According to r2SCANh, monoclinic BInN4Sc2 (#8) has a calculated smallest valence-to-conduction band gap at the same k-point of 1.840 eV.

According to WC, silicon has a calculated smallest valence-to-conduction band gap at the same k-point of 2.537 eV. When it is measured, the smallest direct gap is 3.35 eV (crystalline silicon, E0' transition).

At the PBE+D3(BJ) level, trigonal ordered SnS1.5Se0.5 (#156) (ε_biax = -2% in the (0001) plane) (remark: doubtful: the gap is so narrow that the bands may be crossed or inverted) shows a calculated smallest valence-to-conduction band gap at the same k-point of 0.677 eV.

According to PBE0, cubic perovskite KTO (ε_biax = +2.4% in the (111) plane) has a calculated smallest valence-to-conduction band gap at the same k-point of 4.599 eV. Experimentally, unstrained KTaO3 (Pm-3m) has a smallest direct gap of 4.35 eV (single crystal, spectroscopic ellipsometry).

At the B3LYP level, trigonal Al2GaN4Y (#156) shows a calculated smallest valence-to-conduction band gap at the same k-point of 3.738 eV.

According to PBE+rVV10L, cubic HfO6PbSr2 (#225) has a calculated smallest valence-to-conduction band gap at the same k-point of 2.601 eV.

At the MS2 level, rhombohedral ordered AlP0.5As0.5 (#160) shows a calculated smallest valence-to-conduction band gap at the same k-point of 2.610 eV.

At the HSE level, SnPb2S3 (Immm) (+4.5% biaxial strain in the (001) plane) (remark: doubtful: the gap is so narrow that the bands may be crossed or inverted) shows a calculated smallest valence-to-conduction band gap at the same k-point of 0.414 eV.